Simulation summary

## alpha-Al$_{4}$SiC$_{4}$
HSE06 results
calculated bandgap energy: 1.92 eV
measured: band gap = 2.5 eV (hexagonal wurtzite-type Al4SiC4, phase modulated spectroscopic ellipsometry)

## calcium titanium nitride (Ca$_{4}$TiN$_{4}$) (P$\bar{1}$)
HSE06 results
calculated bandgap energy: 2.48 eV

## BaGa12O19 (P63mc)
HSE06 results
calculated bandgap energy: 4.09 eV

## zinc aluminum sulfide (Zn$_{5}$Al$_{2}$S$_{8}$) (I$\bar{4}$m2)
HSE06 results
calculated bandgap energy: 3.63 eV

## Li$_{2}$SrGeS$_{4}$ (I$\bar{4}$2m)
DD-r2SCANH with spin-orbit coupling results
calculated bandgap energy: 3.98 eV
measured: band gap = 3.75 eV (powder, optical absorption edge)

## intermetallic Ru$_{5}$Rh$_{3}$ (Pmm2)
r2SCAN results
calculated bandgap energy: 0.00 eV

## HgCd$_{2}$Se$_{2}$S (Cmc2$_{1}$)
HSE06 results
calculated bandgap energy: 1.15 eV

## thallium aluminum telluride (TlAlTe$_{2}$) (I4/mcm)
r2SCAN results
calculated bandgap energy: 0.97 eV

## K2SnTe5 (I4/mcm)
an optimally tuned hybrid with spin-orbit coupling results
calculated bandgap energy: 1.06 eV

## MgHg2CdTe4 (I-4)
HSE06 results
calculated bandgap energy: 1.21 eV

## Tl$_{4}$SiS$_{4}$ (Cc)
HSE06 results
calculated bandgap energy: 2.53 eV
measured: Tl4SiS4 (phase not stated): band gap = 2.2 eV

## PbGa$_{24}$Si$_{7}$C$_{8}$N$_{24}$ (Cm)
r2SCANh results
calculated bandgap energy: 3.44 eV

## Co4Au5 (I4/mmm)
r2SCAN results
calculated bandgap energy: 0.00 eV

## K$_{4}$CS$_{4}$ (P$\bar{4}$3m), treated as non-magnetic
HSEsol results
calculated bandgap energy: 2.60 eV

## Cu$_{10}$Hg$_{3}$Zn$_{2}$Sn$_{5}$S$_{20}$ (C2)
r2SCAN results
calculated bandgap energy: 0.12 eV

## Li4GaF7 (P-1)
r2SCAN+rVV10 results
calculated bandgap energy: 7.29 eV

## rhombohedral BiAlO$_{3}$
HSE06 results
calculated bandgap energy: 4.06 eV

## intermetallic TiMo$_{8}$ (I4/mmm)
r2SCAN results
calculated bandgap energy: 0.00 eV

## strontium oxyorthosilicate (I4/mcm)
HSE06 results
calculated bandgap energy: 5.64 eV

## Nb4Ni5Sn5 (I-4)
HSE06 results
calculated bandgap energy: 0.68 eV

## AgSeCN (R3m)
r2SCAN results
calculated bandgap energy: 2.19 eV

## Sc$_{4}$SeS$_{5}$ (C2/m)
DD-RSH-CAM with spin-orbit coupling results
calculated bandgap energy: 1.25 eV

## cobalt hafnium zirconium oxide (CoHf$_{7}$Zr$_{8}$O$_{32}$) (I$\bar{4}$2m)
HSE06 results
calculated bandgap energy: 2.38 eV

## copper zinc gallium sulfide (CuZn$_{2}$GaS$_{4}$) (I$\bar{4}$)
HSE06 results
calculated bandgap energy: 2.46 eV